r²SCAN+rVV10 predicts that Ti$_{2}$Mo$_{2}$Se$_{5}$Te$_{3}$ [P3m1] has a formation energy from the elements of -0.76 eV per atom.
AM05 predicts that ScTiB$_{4}$ [P6/mmm] (1 + 1 superlattice) has a formation energy from the elements of -1.00 eV per atom.
WC gives BaCaMg$_{6}$La$_{4}$ [I4/mmm] a formation energy from the elements of -0.08 eV per atom.
vdW-DF3-opt1 predicts that HfZrN$_{2}$ [P6$_{3}$/mmc] has a formation energy from the elements of -2.07 eV per atom.
HSE06 gives GaAl$_{3}$P$_{3}$Sb [Cm] a formation energy from the elements of -0.50 eV per atom.
TM predicts that HfTiB$_{4}$ [P6/mmm] has a formation energy from the elements of -1.13 eV per atom.
PET-MAD-S 1.6 (machine-learned potential) gives triclinic Cs2V2TeSSe4 [P1] a formation energy from the elements of -0.99 eV per atom.
LDA gives CaSn$_{2}$Te$_{3}$ [Immm] a formation energy from the elements of -0.72 eV per atom.
HSE06 gives Nb2MoO8 [Cm] a formation energy from the elements of -2.42 eV per atom.
r2SCAN predicts that RuRh$_{2}$In$_{2}$Ga [I4/mmm] has a formation energy from the elements of -0.41 eV per atom.
PBEsol gives AuGeAs [R3m] a formation energy from the elements of 0.06 eV per atom.
vdW-DF2 predicts that MgCdS$_{2}$ [I4$_{1}$/amd] has a formation energy from the elements of -1.12 eV per atom.
PBEsol predicts that Sr$_{4}$InGa$_{5}$Si$_{2}$ [Imm2] has a formation energy from the elements of -0.47 eV per atom.
MACE-MPA-0 (machine-learned potential) predicts that Ru4CuPtAl6 [C2/m] has a formation energy from the elements of -0.75 eV per atom.
SCAN predicts that Zr$_{2}$TiCu [P4/mmm] (remark: doubtful: it includes the strain energy of another functional's geometry) has a formation energy from the elements of -0.10 eV per atom.
r2SCAN gives Cs3RbSe2 [P-4m2] a formation energy from the elements of -1.28 eV per atom.
SevenNet-l3i5+D3(BJ) (machine-learned potential) gives LiTiNO [Pmmn] a formation energy from the elements of -2.14 eV per atom.
PBEsol predicts that TiCuSi$_{2}$ [P4/nmm] has a formation energy from the elements of -0.53 eV per atom.
PBEsol gives LaRh$_{2}$B$_{2}$P [I4/mmm] a formation energy from the elements of -0.66 eV per atom.
r2SCAN gives SrAlGaPo$_{4}$ [I222] a formation energy from the elements of -0.70 eV per atom.
r2SCAN predicts that Ta$_{2}$AlC [R$\bar{3}$m] has a formation energy from the elements of -0.49 eV per atom.
r²SCAN+SOC predicts that Ir$_{2}$Hg$_{5}$ [C2/m] has a formation energy from the elements of 0.22 eV per atom.
r2SCAN predicts that K$_{2}$AuCuTe$_{2}$ [P$\bar{6}$m2] has a formation energy from the elements of -0.72 eV per atom.
PET-OMat-S (machine-learned potential) predicts that NbRhCu [I4mm] has a formation energy from the elements of -0.22 eV per atom.
PBEsol gives MgO [P6$_{3}$/m] a formation energy from the elements of -2.56 eV per atom. Experiment gives MgO (NaCl type, Fm-3m) a formation enthalpy of -3.118 eV/atom (298 K).
LDA predicts that Ba$_{2}$Sb$_{2}$O$_{5}$ [P2$_{1}$/c] has a formation energy from the elements of -2.41 eV per atom.
optB88-vdW gives La$_{2}$Sb [P4/nmm] a formation energy from the elements of -0.89 eV per atom. Measurements on La2Sb (I4/mmm) find a formation enthalpy of -293.8 kJ/mol (300 K, direct-reaction isoperibol calorimetry).
r2SCAN predicts that SrLaFe [Cmcm] (remark: doubtful) has a formation energy from the elements of 0.18 eV per atom.
LDA predicts that Hf2ZrTiS4Se4 [C2/m] has a formation energy from the elements of -1.45 eV per atom.
PET-MAD-S 1.6+D3(BJ) (machine-learned potential) gives KBeSb [P$\bar{6}$m2] a formation energy from the elements of -0.35 eV per atom.
r²SCAN+D3(BJ) gives Mg$_{3}$Te$_{2}$S [Cm] a formation energy from the elements of -1.13 eV per atom.
optB86b-vdW predicts that Ga$_{4}$SiGe$_{3}$Te$_{4}$ [Cm] (remark: doubtful: it includes the strain energy of another functional's geometry) has a formation energy from the elements of -0.20 eV per atom.